compound & symmetry & case & theory & remark & result & measured \\
\hline
rutile germanium dioxide & - & (001) surface, 5.8 Å film & PBEsol+D3(BJ) & doubtful: it includes the strain energy of another functional's geometry & surface formation energy 1.70 J/m2 & - \\
ZnGeN2 & P21/c & (010) surface, 15.9 Å film & HSE06@PBE & - & theoretical E$_{g}$^dir 2.922 eV & bulk ZnGeN2 (orthorhombic, Pna21): band gap = 3.3 eV (direct) \\
PdIr$_{3}$Si$_{8}$ (palladium iridium silicide) & Cmmm, No. 65 & - & LDA & - & density of states within about 0.4 eV of the Fermi energy 0.274 states/eV per atom & - \\
Li$_{2}$ScBiS$_{4}$ (lithium scandium bismuth sulfide) & C2/m, No. 12 & - & MACE-MPA-0 (machine-learned potential) & - & bulk elastic modulus 43 GPa & - \\
Hf4AgIn & C2/m & (100) surface, 17.5 Å film & PBE & - & theoretical E$_{gap}$ 0.00 eV & - \\
potassium hexachloropalladate(IV) & Fm$\bar{3}$m, No. 225 & (111) surface, 23.0 Å film & LDA & - & VBM depth below vacuum 7.02 eV & - \\
Ga2PSb & P3m1 & (11-20) surface, 4.1 Å film & PBEsol & - & mean nearest-neighbor separation 2.369 Å; film thickness (nucleus to nucleus) 2.958 Å; minimum nearest-neighbour distance 2.292 Å & - \\
Hf$_{6}$CN$_{5}$ & P$\bar{3}$m1, No. 164 & S atom occupying a N lattice site (site 1 of 3), 1 in 15 & PBEsol & - & density of states within about 0.4 eV of the Fermi energy 0.268 states/eV per atom & - \\
WVSe$_{4}$ (tungsten vanadium selenide) & - & 2D form & PBEsol & - & mean nearest-neighbor separation 2.485 Å; distance between the outermost atomic planes 3.261 Å; unit cell dimension a 3.262 Å; b 5.689 Å; mean separation ⟨d⟩ between selenium and its 3 closest neighbors 2.496 Å & - \\
ZrSnS$_{4}$ (zirconium tin sulfide) & P2/m, No. 10 & 2D form, 2 layers & SevenNet-0+D3(BJ) (machine-learned potential) & - & energy of cleavage 0.35 J/m2 & - \\
InAlPAs & Cc, No. 9 & - & RPBE & - & theoretical E$_{gap}$ 1.38 eV & - \\
Zr2O2STe & P21 & - & LDA & - & harmonic mean of the directional hole effective masses 0.583 m₀; G$_{VRH}$ 42.51 GPa; isotropic Young's modulus in the Voigt–Reuss–Hill (VRH) scheme 115.2 GPa & - \\
niobium nitride & I4$_{1}$md, No. 109 & Si atom occupying a N lattice site, 1 in 18 & PBE & - & substitutional energy 4.83 eV & - \\
GaAlO$_{3}$ (gallium aluminum oxide) & Cm, No. 8 & neutral Ga vacancy (6-fold site), 30-atom cell, from the pure elements & SevenNet-l3i5 (machine-learned potential) & - & formation energy 8.94 eV & - \\
ScGa$_{3}$O$_{6}$ (scandium gallium oxide) & Cm, No. 8 & neutral Ga vacancy (site 1 of 3), 30-atom cell & PBE & - & total spin moment m$_{s}$ of the cell 3 μB; highest spin magnetic moment among all atomic sites 0.637 μB & - \\
Al2PbGeI2 & - & Sn substituting for Ge in a sheet, 1 in 4 & MACE-MPA-0 (machine-learned potential) & - & substitutional energy -0.06 eV & - \\
LiAsSe$_{2}$ & C2/m, No. 12 & (110) surface, 16.2 Å film & PBEsol & - & surface formation energy 0.17 J/m2 & - \\
CoCuSn$_{2}$ intermetallic & P$\bar{3}$m1, No. 164 & (10$\bar{1}$0) surface, 10.3 Å film & RPBE & - & density of states within about 0.2 eV of the Fermi energy 0.744 states/eV per atom & - \\
L21 Ni$_{2}$MnIn & - & - & PBE & - & density of states within about 0.4 eV of the Fermi energy 0.681 states/eV per atom; electron spin polarization in an energy window around E$_{F}$ -31.99 %; highest spin magnetic moment among all atomic sites 3.578 μB & ordered moment = 3.7 μB (for Mn, 15 K, XMCD) \\
wurtzite silicon carbide & - & (10$\bar{1}$0) surface, 13.3 Å film, hydrogen-capped & PET-OMAD-S (machine-learned potential) & - & excess energy per unit surface area vs. the bulk and free H$_{2}$ molecules -0.016 J/m2 & - \\
ZrNb$_{2}$CN$_{2}$ & Immm, No. 71 & (010) surface, 4.5 Å film & PBEsol & - & work function 2.98 eV & - \\
wolframite indium tantalate & P2/c, No. 13 & (001) surface, 5.2 Å film & r2SCAN & - & mean nearest-neighbor separation 1.910 Å; film thickness (nucleus to nucleus) 4.286 Å; minimum nearest-neighbour distance 1.818 Å & - \\
KSbSe$_{2}$ & P2/c, No. 13 & (001) surface, 18.8 Å film & PBE & - & mean nearest-neighbor separation 2.762 Å; film thickness (nucleus to nucleus) 15.93 Å; minimum nearest-neighbour distance 2.509 Å & - \\
TiMo2 & Fmmm & Zr substituting for Ti, 12.5% Zr & AM05 & - & density of states within about 0.4 eV of the Fermi energy 0.949 states/eV per atom & - \\
Ba$_{3}$In$_{2}$O$_{6}$ (barium indium oxide) & I4/mmm, No. 139 & (101) surface, 4.1 Å film & PBEsol & - & conduction band minimum below the vacuum level 3.28 eV & - \\
orthorhombic HfNbO₄ & Pmmn, #59 & - & r2SCAN+SOC & doubtful & density of states within about 0.4 eV of the Fermi energy 0.509 states/eV per atom & - \\
ordered Zr$_{0.5}$Ti$_{0.5}$Si & Pmc2$_{1}$, No. 26 & (010) surface, 5.2 Å film & RPBE & - & work function 3.52 eV & - \\
ilmenite-type LiNbO3 & R-3 & (10-11) surface, 4.3 Å film & PBE & - & VBM depth below vacuum 7.10 eV & - \\
PdNiAlBi intermetallic & Pmn2$_{1}$, No. 31 & (110) surface, 10.5 Å film & PBE & - & work function 4.23 eV & - \\
PdAl intermetallic & - & (110)-oriented film, about 9 Å thick & PBE & - & density of states within about 0.2 eV of the Fermi energy 0.393 states/eV per atom & - \\
monoclinic ZrO2 & P21/c & La substituting for Zr, 1 in 8 & LDA & - & theoretical largest E$_{g}$ near the Fermi energy 3.731 eV; theoretical energy gap between occupied and unoccupied states 0.000 eV & undoped ZrO2 (P21/c): band gap = 5.5 eV \\
TaW5 & P2/m & (100) surface, 8.2 Å film & optB88-vdW & - & work function 4.38 eV & - \\